Ga4P3As (space group Cm), -3% uniaxial strain along [010] by GFN1-xTB (tight binding) → mean atomic volume 22.5 Å³ per atom
AlO4P (space group P21, no. 4) by DFT (PBE) → mean atomic volume 16.2 Å³ per atom [observed: AlO4P (P3121): volume = 12.86 Å³/atom (diffraction)]